Measurements on LiFeAs2O7 (C2) find an ordered moment of 4.28 μB (for Fe, incommensurate spiral structure, neutron powder diffraction). When LiFeAs2O7 (C2) is calculated with r2SCAN+U, the largest atomic magnetic moment is 4.01 Bohr magnetons, the magnetic polarization J is 0.00 T and the energy of the lowest non-ferromagnetic order relative to the ferromagnetic state is -19 meV per magnetic atom. As measured, LiMnO2 (Pmmn) has a volume of 9.23 Å³/atom (diffraction). We ran r2SCAN+U+rVV10 on lithium manganese(III) oxide (Pnnm, #58) and found that its mean atomic volume is 9.0 Å³/atom. When Ba5Co5O14 (P-3m1) is calculated with r2SCAN+U, the ΔEf is -1.99 eV per atom. We ran r2SCAN on Cs1 F7 Tl2 (I4/mmm, #139) and found that its mean atomic volume is 15.8 Å³/atom.